Computed values

formula; symmetry; system; theory; atomic volume [Å³/atom]; lab value
VMoNbO6; Cm; -; DFT (PBE); 12.1; -
ordered SnS0.4Te0.6; I4/mmm; -; PET-MAD-S 1.6 (machine-learned potential); 29.6; -
beta-Si3N4; P63/m; +2.4% (0001) biaxial strain; non-SCC DFTB (tight binding); 10.8; unstrained Si3N4 (P63/m): volume 10.42 Å³/atom (diffraction)
InGaAlP3; Imm2; +3% (001) biaxial strain; DFT (PBEsol); 22.5; -
NiP; Cmcm; -; DFT (PBEsol); 11.8; NiP (Pbca): volume 12.72 Å³/atom (diffraction)
orthorhombic perovskite KNbO3; -; -; DFT (PBEsol); 12.8; volume 12.94 Å³/atom (diffraction)
TiNbC2; P4/mmm; -; MACE-MPA-0 (machine-learned potential); 10.8; -
ScMn4Al8; I4/mmm; -; DFT (PBE); 14.6; volume 14.99 Å³/atom (diffraction)